First-principles data

formula & symmetry & method & volume [Å³ per atom] & expt. \\
\hline
Ti$_{6}$Ru$_{8}$Sb$_{3}$ & P3m1 & r2SCAN meta-GGA & 15.6 & - \\
B-tantala & - & DFT (PBEsol) & 12.0 & Ta2O5 (Pmmm): volume 12.73 Å³/atom (diffraction) \\
Zr$_{2}$SnO$_{5}$ & P$\bar{1}$ & r2SCAN meta-GGA & 13.4 & - \\
CsAcO2 & R-3m & r2SCAN+rVV10 & 22.5 & - \\